First-principles data

compound  space group  system  method  remark  result  observed
YBiV2O8  I-4m2  -  HSE06 hybrid DFT  -  calculated bandgap 4.18 eV  Bi0.5Y0.5VO4 (alloy, I41/amd): band gap = 2.7 eV (diffuse reflectance onset)
BaSrCrTaO6  F-43m  at p = 4 GPa  MACE-MPA-0 (machine-learned potential)  not the ground state; without LO-TO splitting  highest optical phonon frequency at Γ 817 1/cm  -
AlPSSe3  P1  -  PBEsol+D3  -  ΔE_f -0.44 eV/atom  -
InSe  C2/m  under uniaxial strain of -4.5% in the [001] direction  HSE06+D3  -  lattice constant a 11.62 Å; b-axis length 4.104 Å; c-axis length 4.875 Å; crystallographic density D_x 5.883 g/cm3; mean nearest-neighbor separation 2.669 Å; shortest bond length from Se to its first coordination sphere 2.669 Å  unstrained InSe (phase not stated): density = 5.55 g/cm³
ordered Mg0.25Hg0.5Zn0.25Te  P-4m2  -  DFT (PBEsol)  -  volume 32.4 Å³ per atom  -
hexagonal FeGe  P6/mmm  -  rev-vdW-DF2  -  average DOS within approximately ±0.2 eV of the Fermi level 0.845 states/eV per atom; degree of spin polarisation around E_F -46.21 %; maximum site-projected spin moment 1.450 Bohr magnetons  ordered moment = 1.67 μB (hexagonal, for Fe, 4.2 K)
antiperovskite Ca3SnO  Pm-3m  ε_biax = +1.5% in the (111) plane  HSE06 hybrid DFT  -  lattice constant a 4.869 Å; crystallographic density D_x 3.669 g/cm3; mean nearest-neighbor separation 2.631 Å; shortest bond length from Sn to its first coordination sphere 3.420 Å; longest Sn bond length in the first coordination shell 3.465 Å; strain perpendicular to the (111) plane -0.465 %  unstrained Ca3SnO (Pm-3m): a = 4.834 Å (diffraction)
epsilon-ZrH2  I4/mmm  -  HSE06 hybrid DFT  -  calculated bandgap 0.00 eV  -
Rh2Cu  I4/mmm  -  DFT-LDA  -  volume 12.6 Å³ per atom  -
As2ZrO5  Cmc2_1  -  DFT (PBEsol)  -  calculated E_g (direct) 2.531 eV  -
SrHfO3  Cmcm  -  optPBE-vdW  -  calculated E_g (direct) 4.034 eV  SrHfO3 (Pnma): band gap = 6.1 eV (film, spectroscopic ellipsometry)
Au2RuBr6  R-3  -  rVV10  -  net spin moment 0.12 μB per atom  -